DFT results

[WC] NiAlPb (space group F4̄3m, No. 216): DOS near EF (about ±0.2 eV) = 0.365 states/eV per atom, average band velocity magnitude at EF = 8.888 10⁵ m/s, shear modulus (VRH average) = 36.47 GPa, modulus of elasticity (Hill average) = 96.84 GPa, C11 = 154.8 GPa, C12 = 63.15 GPa
[SevenNet-l3i5+D3(BJ) (machine-learned potential)] AlLuO₃ (space group R3̄c, No. 167): average volume per atom = 12.5 Å^3/atom
[HSE06 hybrid DFT] NaSc₂BiO₆ (space group R3, No. 146): CBM effective mass = 0.70 m₀
[DFT (PBEsol)] L10 CoPt (space group P4/mmm), +1.12% shear strain between [100] and [001]: DOS near EF (about ±0.2 eV) = 1.099 states/eV per atom, average band velocity magnitude at EF = 3.845 10⁵ m/s, spin polarization near EF = -62.03 %, largest on-site spin moment = 1.800 μB, energy difference ΔE with respect to the unstrained lattice = 0.752 meV per atom, shearing stress = 1.688 GPa [experimental value: CoPt (P4/mmm): ordered moment 1.7 μB (for Co, on a powder)]
[HSE06 hybrid DFT] SiSe₂ (space group C2, No. 5): calculated band gap = 3.17 eV [experimental value: SiSe2 (phase not stated): band gap 2.4 eV]
[HSE03] FeIr₃ (space group I4/mmm, No. 139): average volume per atom = 13.8 Å^3/atom
[PBEsol+DMFT] Ag₂Li₂TiS₄ (space group I4̄2m, No. 121): maximum dynamically screened moment of a d shell in the paramagnetic state = 0.000 μB, largest instantaneous d-shell magnetic moment = 1.518 μB
[revTPSS] antiperovskite Co₄N: magnetization M = 1.28 μ_B/atom